Sn16Te7O40 (space group P1) by r2SCAN+rVV10 -> volume 14.0 Å³/atom
Bi2CdCs4 (space group R-3m) by r²SCAN -> volume 58.7 Å³/atom
AlCoB4 (space group Cmmm) by r²SCAN -> volume 8.1 Å³/atom
SrP (space group P-62m) by r²SCAN -> volume 28.5 Å³/atom; vs experimental value: volume = 28.14 Å³/atom (diffraction)
AgBaN (space group P4_2/mmc) by r2SCAN+rVV10 -> volume 21.9 Å³/atom
Re4Mg2Si5 (space group Ibam) by r²SCAN -> volume 14.3 Å³/atom
HfTaPt4 (space group Amm2) by r²SCAN -> volume 16.6 Å³/atom
skutterudite Ir2Sn3Te3 by r²SCAN -> volume 26.0 Å³/atom